{"formula": "LiSi₆S", "sg": "R3̄m, #166", "xc": "r²SCAN", "heat of formation [eV per atom]": -0.34}
{"formula": "HT-CoLiO₂", "case": "temperature: 300", "xc": "Boltzmann equation in PET-MAD, on a structure that the potential relaxed and DFT didn't", "mean phonon thermal conductivity κ_ph at 300 K from the Peierls-Boltzmann equation with a learned interatomic potential [W m⁻¹ K⁻¹]": 23.44, "lattice thermal conductivity along the most conductive direction at 300 K from the Boltzmann transport equation with a machine-learned potential [W m⁻¹ K⁻¹]": 31.80, "lattice contribution to the thermal conductivity at 300 K, minimized over direction (Boltzmann equation, ML interatomic potential) [W m⁻¹ K⁻¹]": 6.73, "κ_L,max/κ_L,min at 300 K (MLIP, BTE)": 4.73, "κ_L,avg (300 K, isotopically pure, BTE, MLIP) [W m⁻¹ K⁻¹]": 23.77, "MLIP-predicted mean relative line width of the phonon modes at 300 K from the Peierls-Boltzmann equation [%]": 1.8, "observed": "thermal conductivity 4 W/(m K) (polycrystal, 280 K, steady-state)"}
{"formula": "PtBaGe₂", "sg": "Cmcm, #63", "xc": "isotropic Eliashberg theory in PBEsol", "superconducting transition temperature from isotropic Eliashberg theory [K]": 2.1}
{"formula": "Ag3CuBr4", "sg": "P-43m", "xc": "r2SCAN+rVV10", "mean atomic volume [Å3/atom]": 27.6}
{"formula": "RbIrPbH6", "sg": "P63mc", "xc": "r²SCAN", "calculated density [g/cm3]": 6.34, "formation energy with respect to competing phases [meV/atom]": -5, "cohesive energy [eV per atom]": 2.95}
{"formula": "LiAg2", "sg": "I4/mmm", "xc": "r²SCAN", "r2SCAN resistivity of a square wire of width 8 nm at 300 K [μΩ cm]": 12.6}
{"formula": "ScBe5", "sg": "P6/mmm", "xc": "r²SCAN", "r2SCAN resistivity of a square wire of width 8 nm at 300 K [μΩ cm]": 15.8}
{"formula": "MnSi", "sg": "P4/mmm", "xc": "r²SCAN", "magnetization M [μB per atom]": 0.00, "observed": "MnSi (P213): saturation moment per atom 0.2 μB (magnetization measurement)"}
{"formula": "Chevrel-phase Mo₆BaS₈", "xc": "r²SCAN", "heat of formation [eV per atom]": -1.07}
{"formula": "orthorhombic MgSiN₂", "sg": "Pna2₁, #33", "xc": "r²SCAN", "remark": "with a line 89% as strong at 906 cm⁻¹", "frequency of the most intense IR-active phonon from 770 to 1250 cm⁻¹ [cm^-1]": 850}
{"formula": "La₂RbF₇", "sg": "P6₃/mmc, #194", "xc": "r²SCAN", "magnetization M [μB per atom]": 0.00}
{"formula": "L12 YPd3", "sg": "Pm-3m", "xc": "r²SCAN", "calculated density [g/cm3]": 9.87, "formation energy with respect to competing phases [meV/atom]": -109, "cohesive energy [eV per atom]": 4.99, "DOS(E_F) [per eV per atom]": 0.31}
{"formula": "CuYBaTe₃", "sg": "Cmcm, #63", "xc": "r2SCAN+rVV10", "heat of formation [eV per atom]": -1.48}
{"formula": "Zn₂Cu₂Y₅Ca", "sg": "P4/mmm, #123", "xc": "r²SCAN", "maximum local magnetic moment [μB]": 0.14, "magnetisation μ_0M [T]": 0.05, "magnitude of the spin polarisation P at the Fermi energy [%]": 24}
{"formula": "Pd₂Y₃Si₃", "sg": "Cmcm, #63", "xc": "r2SCAN+rVV10", "largest principal plasma frequency [eV]": 3.04, "ratio of the second-smallest to the smallest plasma frequency": 1.9}
{"formula": "InHf₂C MAX phase", "xc": "r²SCAN", "mean atomic volume [Å3/atom]": 17.6}
{"formula": "Nb₂BaO₆", "sg": "P4, #75", "xc": "r²SCAN", "maximum longitudinal piezoelectric stress coefficient [C m⁻²]": 4.98, "maximum longitudinal piezoelectric strain coefficient [pC/N]": 38.1, "maximum longitudinal piezoelectric voltage coefficient [mV m/N]": 98.2, "largest shear piezoelectric strain constant [pC/N]": 65.0, "hydrostatic piezoelectric coefficient d_h [pC/N]": 20.0, "maximum electromechanical coupling coefficient k_t² [%]": 42.0}
{"formula": "InAuLiNa", "sg": "F4̄3m, #216", "xc": "r²SCAN", "mean atomic volume [Å3/atom]": 19.1}
{"formula": "RaAg2", "sg": "P6/mmm", "xc": "r²SCAN", "calculated density [g/cm3]": 7.72, "formation energy with respect to competing phases [meV/atom]": -41, "cohesive energy [eV per atom]": 2.63, "DOS(E_F) [per eV per atom]": 0.33}
{"formula": "Zn₂Au₄Na", "sg": "I4/mmm, #139", "xc": "PBE", "magnetization M [μB per atom]": 0.00}
{"formula": "S₂Cl₄I₂", "sg": "C2/m, #12", "xc": "rev-vdW-DF2", "computed bandgap energy [eV]": 1.16}
{"formula": "Ru₂SrAs₂", "sg": "I4/mmm, #139", "xc": "PBEsol", "bulk resistivity at room temperature [μΩ cm]": 37.5}
{"formula": "MoNbB₄", "sg": "Immm, #71", "xc": "r2SCAN, from the Fermi surface", "direction-averaged plasma frequency [eV]": 6.55}
{"formula": "Ir₂UB₂C", "sg": "I4/mmm, #139", "xc": "PBE", "mean atomic volume [Å3/atom]": 12.5}